With DFT-PBEsol, we obtain for Ga2Te3 (Imm2, orthorhombic) a softest optical mode frequency at q = 0 (negative if unstable) of 22.72 cm⁻¹.
With DFT-PBEsol, we obtain for CdBeSSe (P3m1, trigonal) a bulk modulus of 66 GPa.
With DFT-r2SCAN, we obtain for Li2SOH2 (Pmn21) a softest optical mode frequency at q = 0 (negative if unstable) of 112.5 cm⁻¹.
With mBEEF, we obtain for layered perovskite Sr2TiO4 (+1.5% shear strain between [100] and [001]) a strain energy of 0.699 meV/atom and a shear stress of 1.094 GPa.
With DFT-r2SCAN, we obtain for Mg2Pb2PAs3 (C2, monoclinic) an electron effective mass of 0.04 mₑ.
Calculations on Ga3AlP3Sb (R3m) with GFN1-xTB (tight binding) yield a Debye characteristic temperature from elastic data of 323.8 K.
Calculations on LiSr2AuO4 (P4/mmm, tetragonal) with SG4 yield an electron effective mass of 1.04 mₑ.
Calculations on ScSb3Se4Te2 (Pm, monoclinic) with r2SCAN+D3(BJ) yield a heat of formation of -0.58 eV/atom.
Calculations on Rh2Co3Ni (C2/m) (+2% uniaxial strain along [001], other dimensions held) with DFT-PBEsol (remark: without LO-TO splitting) yield a highest Γ-point phonon frequency of 266 cm⁻¹.
With rMS-RPBEl, we obtain for Sc3In2Al (P4/mmm) a volume per atom of 21.7 Å³ per atom.
Calculations on MgTi2Sn (P4/mmm, tetragonal) with WC yield an electronic DOS in a window of about ±0.2 eV centered on the Fermi energy of 1.021 states/eV per atom and an average vF of 3.056 10⁵ m/s.
Calculations on InGaAsBi (P3m1) with AM05 yield a volume per atom of 30.5 Å³ per atom.
With HSE12, we obtain for VAgGa (P4/nmm, tetragonal) a calculated energy band gap of 0.00 eV.
With DFT-HSE06, we obtain for Ta3Mo (Immm, orthorhombic) (on the lattice of Zr3Mo) a softest optical mode frequency at q = 0 (negative if unstable) of 81.19 cm⁻¹.
Calculations on Nb2SiC (P63/mmc) (on the lattice of Nb2GaC) with DFT-r2SCAN yield an average nearest-neighbor distance of 2.356 Å and a mean distance d_avg of the 12 nearest atoms from the Si site of 2.963 Å.
Calculations on white tin (Sn) (+1.6% biaxial strain in the (100) plane, other dimensions held) with DFT-HSE06 yield an electronic DOS in a window of about ±0.2 eV centered on the Fermi energy of 0.429 states/eV per atom, an average vF of 14.04 10⁵ m/s, a strain energy of 5.185 meV/atom and a mean biaxial stress (tension positive) of 1.711 GPa.
With DFT-HSE06, we obtain for FeVO4 (F222, orthorhombic) (on the lattice of FeNbO4) a calculated energy band gap of 1.42 eV. In experiments on unstrained FeVO4 (P-1), the optical gap is 2.1 eV.
Calculations on Sc2InAlN4 (P2/m, monoclinic) with PET-OMAD-S (machine-learned potential) (remark: without LO-TO splitting) yield a highest Γ-point phonon frequency of 671 cm⁻¹.
With DFT-r2SCAN, we obtain for Co2Pt2NiAl (P4mm) a softest optical mode frequency at q = 0 (negative if unstable) of 72.70 cm⁻¹.
With DFT-PBEsol, we obtain for MgCd2Zn2O5 (Imm2, orthorhombic) a S-wave velocity of the polycrystalline material of 2.191 km/s and a Debye characteristic temperature from elastic data of 311.0 K.
With DFT-HSE06, we obtain for Pb4Se2STe (Cmmm, orthorhombic) a volume per atom of 29.9 Å³ per atom.
Calculations on Tl2SbBi (I-42d) with DFT-r2SCAN yield a ρ_calc of 7.809 g/cm³, an average nearest-neighbor distance of 2.927 Å, a lattice constant a of 6.804 Å, a unit-cell parameter c of 13.59 Å and a mean distance d_avg of the 4 nearest atoms from the Tl site of 2.945 Å.
Calculations on Ge5Sn3 (P-4m2) with DFT-r2SCAN (remark: without LO-TO splitting) yield a highest Γ-point phonon frequency of 261 cm⁻¹.
With DFT-r2SCAN, we obtain for Ti2VSi3 (Amm2, orthorhombic) a volume per atom of 13.9 Å³ per atom.
Calculations on Cu3Zn2Al (Cmmm, orthorhombic) (on the lattice of Au3Zn2Al) with DFT-PBEsol (remark: without LO-TO splitting) yield a highest Γ-point phonon frequency of 193 cm⁻¹.
With LAK, we obtain for LiIBr2 (P6_3/mmc, hexagonal) (+1% uniaxial strain along [1-100]) a calculated Eg^dir of 1.181 eV.
Calculations on post-perovskite MgGeO3 (Cmcm) (+2% biaxial strain in the (010) plane, other dimensions held) with DFT-r2SCAN yield an average nearest-neighbor distance of 1.947 Å, a shortest bond length from Ge to its first coordination sphere of 1.924 Å and a longest Ge–X distance (X = first-shell neighbor) of 1.928 Å.
With WC, we obtain for Lu2SiS (R-3m, rhombohedral) an electronic DOS in a window of about ±0.2 eV centered on the Fermi energy of 0.286 states/eV per atom and an average vF of 4.655 10⁵ m/s.
Calculations on ordered HgSe0.25Te0.75 (P-4m2, tetragonal) with PET-MAD-S 1.6 (machine-learned potential) yield a heat of formation of -0.22 eV/atom.
With r2SCAN+SOC, we obtain for La4Te3SeS3 (C2, monoclinic) a heat of formation of -2.10 eV/atom.
Calculations on La2SnN (R-3m, rhombohedral) with DFT-r2SCAN (remark: doubtful) yield a c-axis Drude plasma frequency of 1.796 eV and a ρλ along the c-axis of 74.26 10⁻¹⁶ Ω m².
Calculations on β-W-type Nb3In (at 3 GPa) with AM05 yield a volume per atom of 17.8 Å³ per atom. Measurements on Nb3In (Pm-3n) at ambient pressure find a volume of 18.64 Å³/atom (diffraction).